BaZnO2 in Pna21 by HSE => optical permittivity ε_opt 3.61, optical refractive index 1.90, optical anisotropy Δn 0.064, electronic zero-frequency reflectivity R(0) 0.096, optical polarizability 7.58 Å³ per formula unit
monoclinic MgCo2V2O8 in C2/m by r²SCAN+U and HSE06 => optical permittivity ε_opt 4.17, ionic part of the relative permittivity 5.26, optical refractive index 2.04, optical anisotropy Δn 0.137, electronic zero-frequency reflectivity R(0) 0.117, optical polarizability 17.5 Å³ per formula unit
monoclinic VO2 (vanadium dioxide) in C2/m by HSE => optical permittivity ε_opt 5.76, optical refractive index 2.40, optical anisotropy Δn 0.542, electronic zero-frequency reflectivity R(0) 0.170, optical polarizability 4.86 Å³ per formula unit; vs experimental value: VO2 (P21/c): electronic permittivity 12 (295 K, infrared micro-transmission), refractive index 2.51 (at 630 nm)
Ca3Fe2(SeO3)6 in R-3c by HSE => optical permittivity ε_opt 3.41, optical refractive index 1.85, optical anisotropy Δn 0.091, electronic zero-frequency reflectivity R(0) 0.088, optical polarizability 43.9 Å³ per formula unit
rhombohedral InBS2 in R-3m by r²SCAN => optical permittivity ε_opt 7.85, ionic part of the relative permittivity 18.0, optical refractive index 2.80, optical anisotropy Δn 0.209, electronic zero-frequency reflectivity R(0) 0.225, optical polarizability 13.9 Å³ per formula unit
SrNiF5 in C2/c by r²SCAN+U and HSE06 (remark: has imaginary modes) => optical permittivity ε_opt 2.33, ionic part of the relative permittivity 2.85, optical refractive index 1.53, optical anisotropy Δn 0.037, electronic zero-frequency reflectivity R(0) 0.044, optical polarizability 7.80 Å³ per formula unit
orthorhombic KNb3O8 (potassium triniobate) in Cmcm by HSE => optical permittivity ε_opt 3.65, optical refractive index 1.91, optical anisotropy Δn 0.197, electronic zero-frequency reflectivity R(0) 0.098, optical polarizability 20.3 Å³ per formula unit
tetragonal Y2MnO2Se2 in P-4m2 by r²SCAN and HSE06 => optical permittivity ε_opt 5.56, ionic part of the relative permittivity 11.2, optical refractive index 2.36, optical anisotropy Δn 0.124, electronic zero-frequency reflectivity R(0) 0.164, optical polarizability 19.2 Å³ per formula unit
hexagonal La3FeInS7 in P63 by HSE => optical permittivity ε_opt 6.29, optical refractive index 2.51, optical anisotropy Δn 0.028, electronic zero-frequency reflectivity R(0) 0.185, optical polarizability 43.3 Å³ per formula unit
Cu2BeGeS4 in I-42m by HSE => optical permittivity ε_opt 6.57, optical refractive index 2.56, optical anisotropy Δn 0.114, electronic zero-frequency reflectivity R(0) 0.192, optical polarizability 21.3 Å³ per formula unit
tetragonal K2Ga3 in I4/mmm by r²SCAN => optical permittivity ε_opt 15.0, ionic part of the relative permittivity 3.84, optical refractive index 3.87, optical anisotropy Δn 0.685, electronic zero-frequency reflectivity R(0) 0.348, optical polarizability 26.8 Å³ per formula unit
tetragonal AgMgAsO4 in I-4 by HSE => optical permittivity ε_opt 2.71, optical refractive index 1.65, optical anisotropy Δn 0.007, electronic zero-frequency reflectivity R(0) 0.060, optical polarizability 9.39 Å³ per formula unit
CdGe2O5 in P-1 by HSE => optical permittivity ε_opt 3.69, optical refractive index 1.92, optical anisotropy Δn 0.058, electronic zero-frequency reflectivity R(0) 0.099, optical polarizability 10.1 Å³ per formula unit
tetragonal NbSiO4 in I41/amd by HSE => optical permittivity ε_opt 4.11, optical refractive index 2.03, optical anisotropy Δn 0.111, electronic zero-frequency reflectivity R(0) 0.115, optical polarizability 7.78 Å³ per formula unit
Ba2MnSnO6 in Fm-3m by HSE => optical permittivity ε_opt 5.53, optical refractive index 2.35, optical anisotropy Δn 0.000, electronic zero-frequency reflectivity R(0) 0.163, optical polarizability 18.6 Å³ per formula unit
TlAlBr4 in P2/c by HSE => optical permittivity ε_opt 3.32, optical refractive index 1.82, optical anisotropy Δn 0.032, electronic zero-frequency reflectivity R(0) 0.085, optical polarizability 20.7 Å³ per formula unit
BaO3 in Aea2 by r²SCAN => optical permittivity ε_opt 2.98, ionic part of the relative permittivity 7.28, optical refractive index 1.73, optical anisotropy Δn 0.094, electronic zero-frequency reflectivity R(0) 0.071, optical polarizability 6.36 Å³ per formula unit
BaZn2(BO3)2 in P-1 by r²SCAN => optical permittivity ε_opt 2.93, ionic part of the relative permittivity 8.67, optical refractive index 1.71, optical anisotropy Δn 0.106, electronic zero-frequency reflectivity R(0) 0.069, optical polarizability 13.8 Å³ per formula unit
monoclinic Pb2MnV2O8(OH) in P21/m by HSE => optical permittivity ε_opt 4.68, optical refractive index 2.16, optical anisotropy Δn 0.149, electronic zero-frequency reflectivity R(0) 0.135, optical polarizability 25.6 Å³ per formula unit
cubic InTaF6 in Fm-3m by r²SCAN (remark: has imaginary modes) => optical permittivity ε_opt 2.03, ionic part of the relative permittivity 7.04, optical refractive index 1.43, optical anisotropy Δn 0.000, electronic zero-frequency reflectivity R(0) 0.031, optical polarizability 12.6 Å³ per formula unit
CaGa2P2 in P63/mmc by HSE => optical permittivity ε_opt 9.86, optical refractive index 3.14, optical anisotropy Δn 0.036, electronic zero-frequency reflectivity R(0) 0.267, optical polarizability 18.7 Å³ per formula unit
monoclinic MnS3O9 in Cc by HSE => optical permittivity ε_opt 2.43, optical refractive index 1.56, optical anisotropy Δn 0.087, electronic zero-frequency reflectivity R(0) 0.048, optical polarizability 14.7 Å³ per formula unit
TlSc(SO4)2 in P-3m1 by HSE => optical permittivity ε_opt 2.65, optical refractive index 1.63, optical anisotropy Δn 0.013, electronic zero-frequency reflectivity R(0) 0.057, optical polarizability 16.2 Å³ per formula unit
wurtzite LiBr in P63mc by r²SCAN => optical permittivity ε_opt 2.65, ionic part of the relative permittivity 1.99, optical refractive index 1.63, optical anisotropy Δn 0.009, electronic zero-frequency reflectivity R(0) 0.057, optical polarizability 4.25 Å³ per formula unit; vs experimental value: LiBr (Fm-3m): electronic permittivity 3.17; LiBr (NaCl type, Fm-3m): refractive index 1.784 (at 589 nm, 291 K)